Simulation summary

Calculations on K2 Pa2 Pu1 Se6 (#12) with r²SCAN+rVV10 yield a saturation magnetization of 0.26 T and a spin polarization ratio at the Fermi level of 100 %.

Calculations on Ca1 La4 Mg5 (#123) with r2SCAN meta-GGA yield a saturation magnetization of 0.005 T and a spin polarization ratio at the Fermi level of 15 %.

With r2SCAN meta-GGA, we obtain for Ca2 Cu3 Ge4 Mn1 (#115) a saturation magnetization of 0.22 T and a spin polarization ratio at the Fermi level of 22 %.

With r2SCAN meta-GGA, we obtain for MnCu2Zn (Fm-3m) a saturation magnetization of 0.90 T and a spin polarization ratio at the Fermi level of -30 %.

With r2SCAN meta-GGA, we obtain for Ni3 Pt4 Sn1 (#139) a saturation magnetization of 0.34 T and a spin polarization ratio at the Fermi level of -56 %.

With r2SCAN meta-GGA, we obtain for CuZrTiS4 (Imma) a saturation magnetization of 0.063 T and a spin polarization ratio at the Fermi level of 57 %.

With r2SCAN meta-GGA, we obtain for NaTl2IrO6 (R3) a saturation magnetization of 0.18 T and a spin polarization ratio at the Fermi level of -90 %.

With r2SCAN meta-GGA, we obtain for Au3 Mn1 (#59) a saturation magnetization of 0.76 T and a spin polarization ratio at the Fermi level of -22 %.

With r2SCAN meta-GGA, we obtain for D8₈ Mn₅Si₃ a saturation magnetization of 1.62 T and a spin polarization ratio at the Fermi level of -8 %.

With r2SCAN meta-GGA, we obtain for Mg2 Ru5 Si2 Sn1 (#127) a saturation magnetization of 0.11 T and a spin polarization ratio at the Fermi level of -45 %.

Calculations on Ga1 Rh5 S8 (#216) with r2SCAN meta-GGA yield a saturation magnetization of 0.096 T and a spin polarization ratio at the Fermi level of -99 %.

Calculations on Fe1 Ni2 (#62) with r2SCAN meta-GGA yield a saturation magnetization of 1.58 T and a spin polarization ratio at the Fermi level of -52 %. As measured, Fe1 Ni2 (alloy, Fm-3m) has a saturation moment per atom of 1.444 μB (2 K, SQUID).

Calculations on Co2Ni8Ir (C2/m) with r2SCAN meta-GGA yield a saturation magnetization of 1.01 T and a spin polarization ratio at the Fermi level of -68 %.

With r2SCAN meta-GGA, we obtain for Cu1 Gd3 Ge1 S7 (#173) a saturation magnetization of 0.33 T.

Calculations on EuBr2·6H2O (P321) with r²SCAN+rVV10 yield a saturation magnetization of 0.35 T.

Calculations on Cr1 Cs2 Np2 S6 (#12) with r²SCAN+rVV10 yield a saturation magnetization of 0.36 T.